Calculated properties

At the DFT (LDA) level, Sn3SSeTe in P3m1 (on the lattice of Pb3SSeTe) shows a ⟨d_NN⟩ of 2.926 Å and an avg. NN distance at the Sn site (6 neighbors) of 3.049 Å.
According to DFT-PBE, lithium lead triiodide in Pm-3m, cubic has a c44 of 1.62 GPa and an isotropic Poisson ratio (VRH) of 0.348.
At the DFT (LDA) level, 1T-platinum(IV) selenide in P-3m1, trigonal shows a density of states within about 0.2 eV of the Fermi energy of 0.265 states/eV per atom and an average electron speed at the Fermi level of 4.834 10⁵ m/s.
At the GFN1-xTB (tight binding) level, ordered Zr0.25Ti0.75O2 in Immm, orthorhombic (+2% biaxial strain in the (001) plane) shows a harmonic mean of the directional hole effective masses of 0.880 m_e, a strain-induced change in total energy of 8.779 meV atom⁻¹ and a mean biaxial stress (tension positive) of 6.870 GPa.
According to DFT-PBEsol, Al5As2PSb2 in R3m, rhombohedral (remark: doubtful) has a m_e* of 0.13 m_e.
According to DFT-PBEsol, AgAlCu in P3m1, trigonal (+6.75% shear strain between [1-100] and [11-20]) has an average electron speed at the Fermi level of 9.184 10⁵ m/s, a strain-induced change in total energy of 8.511 meV atom⁻¹ and a shear stress τ of 2.633 GPa.
According to PBE+D3, ordered Sn0.5Ge0.25Si0.25 in P-4m2, tetragonal (+1% biaxial strain in the (001) plane) has a strain-induced change in total energy of 1.408 meV atom⁻¹ and a mean biaxial stress (tension positive) of 0.828 GPa.
According to PET-OMat-S+D3(BJ) (machine-learned potential), ordered GaTe0.5Se0.5 in P-6m2, hexagonal has a G_Hill of 17.10 GPa, a polycrystalline Young's modulus (Hill) of 43.13 GPa, a c11 of 78.59 GPa, a c12 of 22.14 GPa, a c13 of 11.48 GPa and a c33 of 40.80 GPa.
At the DFT-PBEsol level, a sheet of In5GaTe4Se2 (+1% biaxial strain in its plane) shows a conduction band minimum below the vacuum level of 4.09 eV.
According to rSCAN, cubic LaAlO3 in Pm-3m (remark: doubtful) has a harmonic mean of the directional hole effective masses of 0.910 m_e.
According to DFT-PBEsol, CoRuSn2 in P6/mmm, hexagonal has a density of states within about 0.4 eV of the Fermi energy of 0.908 states/eV per atom, a DOS spin polarization near E_F of -16.72 % and a maximum local spin moment of 0.792 μB.
At the DFT-PBE level, barium aluminum tantalate in P4/mmm, tetragonal shows a mean atomic volume of 13.2 A^3/atom.
According to DFT-PBEsol, C4Cs4CuRh in P-3m1, trigonal (+4.5% biaxial strain in the (11-20) plane) (remark: doubtful) has a m_e* of 0.59 m_e.
According to MACE-MPA-0+D3(BJ) (machine-learned potential), BaHf2O6Pb in Cm, monoclinic (remark: without LO-TO splitting) has a maximum zone-center phonon frequency (no LO-TO splitting) of 735 1/cm.
According to DFT-PBE, face-centered cubic copper has a mean atomic volume of 11.9 A^3/atom. Experimentally, Cu (Fm-3m) has a volume of 11.81 Å³/atom (diffraction).
According to DFT-PBE, an atomically thin sheet of MoS2Se2W (+2.25% biaxial strain in its plane) has a conduction band minimum below the vacuum level of 4.20 eV.